DFT results

RPBE run on Al3BNb5 (P63/mcm), compare: mixture finished: RPBE equilibrium volume = 16.26 A^3/atom, E_form (GGA-RPBE) = -0.415 eV atom⁻¹
RPBE run on B12Ce3Si2 (Cmmm), compare: elements finished: RPBE equilibrium volume = 11.85 A^3/atom, E_form (GGA-RPBE) = -0.532 eV atom⁻¹, maximum atomic moment m_max at the RPBE level = 0.68 Bohr magnetons
RPBE run on TlLu(PO4)2 (C2/m), compare: mixture finished: RPBE equilibrium volume = 14.45 A^3/atom, E_form (GGA-RPBE) = -2.086 eV atom⁻¹
RPBE run on F6Li4Zn (C2), compare: mixture finished: RPBE equilibrium volume = 10.60 A^3/atom, E_form (GGA-RPBE) = -2.657 eV atom⁻¹
RPBE run on Ba2CuNaO4 (I4/mmm), compare: mixture finished: RPBE equilibrium volume = 17.06 A^3/atom, E_form (GGA-RPBE) = -1.654 eV atom⁻¹
RPBE run on KAuO2 (Immm), compare: structure finished: RPBE equilibrium volume = 22.39 A^3/atom, E_form (GGA-RPBE) = -0.743 eV atom⁻¹; vs measured: KAuO2 (Pmmm): volume = 15.75 Å³/atom (diffraction)
RPBE run on Sr3Ta5O15 (P4/mmm), compare: mixture finished: RPBE equilibrium volume = 14.21 A^3/atom, E_form (GGA-RPBE) = -2.812 eV atom⁻¹
RPBE run on KP2Rh4Zn2 (P4/mmm), compare: mixture finished: RPBE equilibrium volume = 18.29 A^3/atom, E_form (GGA-RPBE) = -0.555 eV atom⁻¹
RPBE run on Be2H6Mg (Ibam), compare: mixture finished: RPBE equilibrium volume = 10.74 A^3/atom, E_form (GGA-RPBE) = -0.043 eV atom⁻¹
RPBE run on OsO2 (I4/m), compare: structure finished: RPBE equilibrium volume = 11.98 A^3/atom, E_form (GGA-RPBE) = -0.651 eV atom⁻¹; vs measured: OsO2 (P42/mnm): volume = 10.75 Å³/atom (diffraction), formation enthalpy = -70.4 kcal/mol, or -1.02 eV/atom (298 K)
RPBE run on BFLiO4P (P21), compare: mixture finished: RPBE equilibrium volume = 12.77 A^3/atom, E_form (GGA-RPBE) = -2.314 eV atom⁻¹
RPBE run on ordered Ge0.5Si0.5O2 (R3), compare: mixture finished: RPBE equilibrium volume = 20.14 A^3/atom, E_form (GGA-RPBE) = -2.052 eV atom⁻¹
RPBE run on RbNdBeO3 (P63/mmc), compare: mixture (remark: 4f levels left out) finished: RPBE equilibrium volume = 16.59 A^3/atom, E_form (GGA-RPBE) = -2.379 eV atom⁻¹
RPBE run on As2Co2Cs (I4/mmm), compare: mixture finished: RPBE equilibrium volume = 23.08 A^3/atom, E_form (GGA-RPBE) = -0.314 eV atom⁻¹
RPBE run on La2BiAs (R-3m), compare: mixture finished: RPBE equilibrium volume = 34.03 A^3/atom, E_form (GGA-RPBE) = -1.276 eV atom⁻¹
RPBE run on tetragonal Bi2Pd, compare: structure finished: RPBE equilibrium volume = 26.31 A^3/atom, E_form (GGA-RPBE) = -0.196 eV atom⁻¹; vs measured: volume = 24.46 Å³/atom (diffraction)
RPBE run on NpRh2Sn (Fm-3m), compare: elements finished: RPBE equilibrium volume = 19.28 A^3/atom, E_form (GGA-RPBE) = -0.422 eV atom⁻¹, maximum atomic moment m_max at the RPBE level = 3.19 Bohr magnetons
RPBE run on ZnPdF6 (R-3), compare: mixture finished: RPBE equilibrium volume = 14.06 A^3/atom, E_form (GGA-RPBE) = -1.587 eV atom⁻¹; vs measured: volume = 12.10 Å³/atom (diffraction)
RPBE run on Bi2O3 (bismuth sesquioxide) (Iba2), compare: structure finished: RPBE equilibrium volume = 23.09 A^3/atom, E_form (GGA-RPBE) = -1.068 eV atom⁻¹; vs measured: Bi2O3 (P-421c): volume = 16.88 Å³/atom (diffraction); Bi2O3 (P21/c): formation enthalpy = -573.9 kJ/mol, or -1.19 eV/atom
RPBE run on Cs3H6In (C2/m), compare: mixture finished: RPBE equilibrium volume = 25.81 A^3/atom, E_form (GGA-RPBE) = -0.010 eV atom⁻¹
RPBE run on NiPW (P-62m), compare: mixture finished: RPBE equilibrium volume = 12.64 A^3/atom, E_form (GGA-RPBE) = -0.308 eV atom⁻¹
RPBE run on Hg3Se4Tl2 (C2/c), compare: mixture finished: RPBE equilibrium volume = 44.32 A^3/atom, E_form (GGA-RPBE) = -0.215 eV atom⁻¹; vs measured: volume = 27.26 Å³/atom (293 K, diffraction)
RPBE run on Cs3O18Sb5Zn4 (P321), compare: mixture finished: RPBE equilibrium volume = 19.23 A^3/atom, E_form (GGA-RPBE) = -1.337 eV atom⁻¹
RPBE run on Al2LiPt (Fm-3m), compare: elements finished: RPBE equilibrium volume = 14.40 A^3/atom, E_form (GGA-RPBE) = -0.802 eV atom⁻¹; vs measured: volume = 13.44 Å³/atom (diffraction)